Calculated properties

1. orthorhombic BaSr3Hf4O12 (Amm2): HSE06 hybrid DFT (remark: doubtful: the pseudopotential, basis or grid may have caused an error) theoretical smallest direct gap 5.079 eV
2. tetragonal Hf4Mn (I4/m): MACE-MPA-0 (machine-learned potential) volume 19.5 Å³ per atom
3. hexagonal NdZnAl (P-62m): PET-OMat-S (machine-learned potential) volume 22.0 Å³ per atom
4. body-centered cubic vanadium, +2% (111) biaxial strain: HSE06 hybrid DFT volume 12.7 Å³ per atom [experiment: unstrained V (Im-3m): volume = 13.88 Å³/atom (diffraction)]
5. hexagonal CsHfBr3 (P63/mmc), same cell size and shape as CsHfI3: DFT-LDA theoretical band gap 0.00 eV
6. orthorhombic Gd2B3C2 (Cmmm), uniaxial ε_[001] = +1.5%, ε_⊥ = 0: CHGNet 0.3.0 (machine-learned potential) energy relative to the unstrained cell 1.757 meV/atom, uniaxial stress, positive in tension 2.996 GPa
7. C6H10N2O4 (Ibam), at 8 GPa: HSE06+D3 theoretical smallest direct gap 2.337 eV
8. cubic MgMnCuPt (F-43m): DFT (PBEsol) (remark: not the ground state) formation energy -0.23 eV per atom